Computed values

Hf3Sn in Fm-3m, cubic by PET-OMat-S (machine-learned potential) (remark: doubtful: the cell is unstable against strain in DFT) -> C11 96.08 GPa, C12 111.7 GPa, C44 42.33 GPa
WMo2CrN4 in P3m1, -1.5% biaxial strain in the (0001) plane by LDA (VWN) (remark: doubtful) -> average DOS within approximately ±0.2 eV of the Fermi level 0.481 states/eV per atom
Ni3Pd in Fm-3m, at 8 GPa by r2SCAN meta-GGA -> magnetic moment per atom 0.60 μB/atom; vs lab value: Ni0.75Pd0.25 (alloy, Fm-3m) at ambient pressure: saturation moment per atom = 0.59 μB
MgGeFe4O8 in F-43m, cubic, spins alternating (001) planes by DFT (PBEsol) -> mean atomic volume 10.5 Å³/atom
hexagonal diamond Si in P63/mmc, hexagonal, +1% biaxial strain in the (10-10) plane by PET-OMAD-S (machine-learned potential) (remark: without LO-TO splitting) -> top zone-centre optical mode 493 1/cm; vs lab value: unstrained Si (4-layer polytype, P63/mmc): highest zone-centre phonon = 516 cm⁻¹ (powder, Raman at room temperature)
rhombohedral CsGeCl3, +1.5% uniaxial strain along [1-100] by SevenNet-l3i5 (machine-learned potential) -> mean atomic volume 35.0 Å³/atom
TiYO3 in P3m1 by AM05 -> average DOS within approximately ±0.2 eV of the Fermi level 0.468 states/eV per atom, spin polarization near E_F 77.67 %, maximum site-projected spin moment 0.658 μB; vs lab value: TiYO3 (Pnma): ordered moment = 0.77 μB (powder, for Ti, low temperature, neutron diffraction)
CsRbPb2I6 in P4/mmm, tetragonal by PBE+D3(BJ) (remark: doubtful: it includes the strain energy of another functional's geometry) -> formation energy from the elements -1.23 eV/atom
orthorhombic tridymite (SiO2) in C2221, +2% biaxial strain in the (100) plane by DFT (PBE) -> mean atomic volume 16.6 Å³/atom; vs lab value: unstrained SiO2 (C2221): volume = 15.08 Å³/atom (diffraction)
B1 AlN by r2SCAN meta-GGA -> mean atomic volume 8.2 Å³/atom; vs lab value: AlN (P63mc): volume = 10.43 Å³/atom (diffraction)
Pd2SiGe in Pmc21, on the lattice of Ni2SiGe by DFT (PBE) -> average nearest-neighbor distance 2.367 Å, ⟨d⟩ from the Pd site to its 10 NNs 2.545 Å
MnN in Fm-3m, cubic by r2SCAN meta-GGA -> average DOS within approximately ±0.2 eV of the Fermi level 0.355 states/eV per atom, mean Fermi speed 7.444 10⁵ m/s, spin polarization near E_F 41.54 %, maximum site-projected spin moment 3.247 μB; vs lab value: MnN (theta-MnN, tetragonally distorted NaCl type, I4/mmm): ordered moment = 3.3 μB (for Mn, 300 K, neutron powder diffraction)